hexagonal diamond silicon by DFT-LDA => cell volume per atom 19.9 Å^3/atom [experiment: Si (Fd-3m): volume = 20.02 Å³/atom (298 K, diffraction)]
Ge1 Si3 Ti4 [P2/m], -0.75% axial strain in the [100] direction by DFT (PBE) => cell volume per atom 15.0 Å^3/atom
14H-SiC [P3m1], +0.8% uniaxial strain along [1-100] by PET-OMat-S (machine-learned potential) => cell volume per atom 10.5 Å^3/atom [experiment: unstrained SiC (P3m1): volume = 10.35 Å³/atom (diffraction)]
L12 TiZn<sub>3</sub> by PET-OMAD-S (machine-learned potential) => cell volume per atom 14.3 Å^3/atom [experiment: volume = 15.20 Å³/atom (diffraction)]
calcium hydride (CaH<sub>2</sub>) [Fm-3m], at a pressure of 1.5 GPa by AM05 => cell volume per atom 12.7 Å^3/atom [experiment: CaH2 (Pnma) at ambient pressure: volume = 12.23 Å³/atom (293 K, diffraction)]
chromium tantalate (CrTaO<sub>4</sub>) [I4<sub>1</sub>md], biaxially strained by +1% in the (001) plane by SevenNet-0 (machine-learned potential) => cell volume per atom 11.5 Å^3/atom
Sr2ZrTiO6 [Fm-3m] by DFT (PBEsol) => cell volume per atom 12.9 Å^3/atom
FeNiBi2 [Cmmm], +1.2% uniaxial strain along [100] by MACE-MPA-0 (machine-learned potential) => cell volume per atom 20.5 Å^3/atom
Al3 As2 In3 P1 Sb3 [Cm], at a pressure of 1 GPa by CHGNet 0.3.0 (machine-learned potential) (remark: doubtful: it relaxed to a cell whose proportions differ from the given one's by over 8%) => cell volume per atom 27.7 Å^3/atom
lanthanum yttrium oxide (LaYO<sub>3</sub>) [P-3m1], biaxially strained by +1.2% in the (0001) plane by RPBE+SOC => cell volume per atom 15.8 Å^3/atom
Cd1 S1 Se1 Zn1 [P3m1], biaxially strained by +2.4% in the (0001) plane by Stillinger-Weber (force field) => cell volume per atom 24.6 Å^3/atom
B2 Na3 Nb1 O12 Ta2 [Amm2] by SevenNet-l3i5 (machine-learned potential) => cell volume per atom 13.1 Å^3/atom
O6 Pb1 Sr1 Ti2 [Pmm2], +1.2% axial strain in the [010] direction by DFT (PBE) => cell volume per atom 13.8 Å^3/atom
Ba2 O6 Sn1 Ti1 [Pmm2], biaxially strained by -1.5% in the (001) plane by rigid-ion Morse (force field) (remark: doubtful) => cell volume per atom 13.2 Å^3/atom
vacancy-ordered double perovskite cesium hexabromopalladate(IV) by DFT-LDA => cell volume per atom 30.0 Å^3/atom
N6 Ti5 Zr1 [C2/m], +1% axial strain in the [100] direction by DFT (PBE) => cell volume per atom 10.1 Å^3/atom
Ba1 F4 Fe1 [Cmc2<sub>1</sub>], non-spin-polarized by DFT (PBE) => cell volume per atom 14.8 Å^3/atom [experiment: Ba1 F4 Fe1 (Cmc21): volume = 15.33 Å³/atom (diffraction)]
lanthanum aluminate (LaAlO<sub>3</sub>) [P3m1] by SevenNet-0 (machine-learned potential) => cell volume per atom 14.1 Å^3/atom [experiment: LaAlO3 (Pm-3m): volume = 11.08 Å³/atom (diffraction)]
tetragonal PbTiO3 [P4mm], -1.6% biaxial strain in the (110) plane by DFT-LDA => cell volume per atom 11.9 Å^3/atom [experiment: unstrained PbTiO3 (P4mm): volume = 12.66 Å³/atom (90 K, diffraction)]
marcasite-type osmium diantimonide, -2% axial strain in the [100] direction by r2SCAN meta-GGA => cell volume per atom 21.5 Å^3/atom [experiment: unstrained OsSb2 (Pnnm): volume = 20.95 Å³/atom (diffraction)]
Co1 Ni1 Sn8 [C222] by DFT (PBEsol) => cell volume per atom 21.8 Å^3/atom
WMoTa2S8 [P3m1], at 3 GPa by rev-vdW-DF2 => cell volume per atom 17.7 Å^3/atom
Hf1 O6 Sr2 Ti1 [P4/mmm], +1.2% axial strain in the [001] direction by MACE-MPA-0+D3(BJ) (machine-learned potential) => cell volume per atom 13.1 Å^3/atom
Co2 Fe1 Si6 [P-3m1], +1% axial strain in the [0001] direction by DFT (PBEsol) => cell volume per atom 12.6 Å^3/atom
cubic ZrO2 [Fm-3m] by MACE-MPA-0+D3(BJ) (machine-learned potential) => cell volume per atom 11.3 Å^3/atom [experiment: volume = 11.34 Å³/atom (diffraction)]
In2GaAs3 [I-4m2], -2.4% biaxial strain in the (001) plane by DFT (PBE) => cell volume per atom 26.9 Å^3/atom
Cd3 Ta1 [Pm-3m] by DFT (PBE) => cell volume per atom 19.7 Å^3/atom
Bi2 Co1 Ge1 O6 [R3], biaxially strained by -1.5% in the (0001) plane by DFT-LDA => cell volume per atom 11.4 Å^3/atom
Ni1 Pt2 Si4 Zr1 [Pm], -1.2% axial strain in the [001] direction by DFT (PBEsol) => cell volume per atom 15.2 Å^3/atom
B1 In1 P1 Sb1 [R3m], at a pressure of 6 GPa by DFT (PBEsol) => cell volume per atom 20.1 Å^3/atom
SnSiO4 [Cmmm], +0.5% biaxial strain in the (010) plane by r2SCAN+rVV10 => cell volume per atom 9.9 Å^3/atom
Ge1 O6 Si1 Sn1 [P2] by DFT-LDA => cell volume per atom 17.0 Å^3/atom